Calculated properties

CuGaSe2 (P63/mmc, hexagonal) by DFT-PBEsol → a-axis lattice constant 3.789 Å, cell parameter along the c axis 14.48 Å, density 5.373 g cm⁻³, mean nearest-neighbour (NN) spacing 2.330 Å, minimum first-shell coordination distance d_min of Ga 2.584 Å, maximum first-shell Ga–neighbour separation r_max 2.584 Å; vs lab value: CuGaSe2 (chalcopyrite, I-42d): density 5.56 g/cm³
BaCaYAsO6 (F-43m, cubic) by HSE06@PBE → calculated bandgap 5.17 eV
Sn2MnO4 (Fd-3m, cubic) by PBE+U → a-axis lattice constant 9.422 Å
rock-salt GeSe (Fm-3m) by DFT-r2SCAN → bulk modulus K 64 GPa; vs lab value: GeSe (Pnma): bulk modulus 37.9 GPa